We ran HSE06 on CaMg₂Hg₂ in I4/mmm (remark: without LO-TO splitting) and found that its top zone-centre optical mode is 254 cm⁻¹.

When ordered Cd₀.₇₅Hg₀.₂₅Se in R3m is calculated with r2SCAN, the calculated E_g is 0.42 eV.

We ran PBEsol on TaHfInC in P3̄m1 (constrained to the TaNbInC lattice) and found that its calculated E_g is 0.00 eV.

When CdZn₃Se₃Te in R3m (constrained to the MgZn₃Se₃Te lattice) is calculated with optB88-vdW, the calculated minimum direct energy gap is 0.475 eV.

We ran HLE17 on AgLi₂PS₄ in I4̄2m and found that its calculated E_g is 2.84 eV.

We ran r2SCAN+rVV10 on Mg₂CdHgSe₄ in I4̄ and found that its hole eff. mass (directional harmonic avg.) is 0.509 m_0.

When Cs₂KRbAu₄Se₄ in Imm2 is calculated with optB88-vdW, the volume per atom is 33.1 A^3/atom.

When Hf₂PdAu₃ in P4mm is calculated with PET-OMat-S (machine-learned potential), the volume per atom is 18.2 A^3/atom.

When Ga2Se5 in C2/m is calculated with HSE06+D3(BJ), the formation energy from the elements is -0.46 eV/atom.

Experimentally, V4C3 (R-3m) has a = 2.917, c = 27.83 Å (ζ, single crystal, hexagonal cell, carbon-deficient). We ran r2SCAN on V4C3 in R-3m and found that its ρ_calc is 5.854 g/cm³, its average nearest-neighbor distance is 2.028 Å, its unit-cell edge length a is 2.908 Å, its length of lattice vector c is 27.85 Å and its min. NN distance for V is 1.990 Å.

When MgO in P6₃mc (constrained to the ZnO lattice) is calculated with r2SCAN, the lowest q = 0 optical phonon frequency ν_opt (minus sign if imaginary) is 48.71 cm⁻¹.

When CePt5 (P6/mmm) is measured, the volume is 18.19 Å³/atom (diffraction). We ran PBEsol on CePt₅ in P6/mmm and found that its volume per atom is 17.9 A^3/atom.

Experimentally, BiSeBr (Pnma) has a highest zone-centre phonon of 180 cm⁻¹ (film, Raman). When BiSeBr in P6₃mc is calculated with rev-vdW-DF2 (remark: without LO-TO splitting), the top zone-centre optical mode is 185 cm⁻¹.

We ran HSE06 on SrLiZn in P4/nmm (constrained to the SrMgZn lattice) (remark: without LO-TO splitting) and found that its top zone-centre optical mode is 265 cm⁻¹.

When CsNCO in R3m is calculated with LDA, the calculated E_g is 4.04 eV.

We ran r2SCAN on Pb7SnTe8 in P4/mmm and found that its effective mass of electrons is 0.14 m_0.

When KLi₂F₃ in Immm is calculated with PET-MAD-S 1.6+D3(BJ) (machine-learned potential), the volume per atom is 11.2 A^3/atom.

We ran MACE-MPA-0 (machine-learned potential) on YRh₂NiB in P4/mmm (remark: without LO-TO splitting) and found that its top zone-centre optical mode is 474 cm⁻¹.

When ordered PbGe₀.₂₅Sn₀.₇₅ in Amm2 ((010) biaxial strain, ε = -0.8%) is calculated with r2SCAN, the unit-cell edge length a is 4.664 Å, the lattice constant b is 9.380 Å, the length of lattice vector c is 13.35 Å, the ρ_calc is 7.150 g/cm³, the average nearest-neighbor distance is 2.813 Å and the min. Pb–1NN distance is 2.803 Å.

When RbMgP₃O₆ in R3 is calculated with r2SCAN, the lowest q = 0 optical phonon frequency ν_opt (minus sign if imaginary) is 75.48 cm⁻¹, the mean high-frequency relative permittivity is 2.826, the long-wavelength index of refraction (isotropic average) is 1.681 and the extraordinary minus ordinary refractive index is 0.083.

When unstrained PdP2 (C2/c) is measured, the band gap is 0.65 eV. When PdP₂ in C2/c (-0.8% [001] uniaxial strain) is calculated with HSE06, the calculated E_g is 1.03 eV.

When YTi₂Ge₂ in I4/mmm is calculated with PET-OMat-S (machine-learned potential), the lowest q = 0 optical phonon frequency ν_opt (minus sign if imaginary) is 127.7 cm⁻¹.

When BaSrCa₂P₂O in I4mm (-0.5% [001] uniaxial strain) is calculated with MACE-MPA-0 (machine-learned potential) (remark: without LO-TO splitting), the top zone-centre optical mode is 376 cm⁻¹.

We ran PBEsol on AlGa3Sb4 in P-43m and found that its directionally averaged lattice thermal conductivity κ_L at 300 K is 31.12 W/(m K) and its average lattice thermal conductivity of the isotopically pure crystal at 300 K is 31.83 W/(m K).

As measured, CdTe (P63mc) has a band gap of 1.47 eV (film, UV-Vis absorption). When hexagonal CdTe is calculated with r2SCAN0, the calculated E_g is 2.56 eV.

When ordered Sr₀.₇₅Ca₀.₂₅O in Cmmm is calculated with PBEsol, the mean high-frequency relative permittivity is 3.879 and the long-wavelength index of refraction (isotropic average) is 1.970.

We ran r2SCAN on La₄S₄TeSe in C2/m and found that its Te–neighbour distance averaged over the 4 closest atoms is 3.204 Å and its Se–neighbour distance averaged over the 4 closest atoms is 3.117 Å.

When MgBe₂Se₃ in Cc is calculated with HSE06, the calculated minimum direct energy gap is 3.887 eV.

When Be2PbZnTe4 in P3m1 is calculated with PBEsol (remark: doubtful), the mean high-frequency relative permittivity is 10.05 and the long-wavelength index of refraction (isotropic average) is 3.170.

When K3In2I5 in C2/m is calculated with PET-MAD-S 1.6 (machine-learned potential), the formation energy from the elements is -1.34 eV/atom.

When MgSiO3 (enstatite, Pbca) is measured, the band gap is 8.8 eV (300 K, normal-incidence specular reflectance). When MgSiO₃ in C2/m is calculated with RS-DDH, the calculated E_g is 8.18 eV.

We ran r2SCAN on Ba₂HfTiRh₂As₄ in C222 and found that its calculated E_g is 0.00 eV.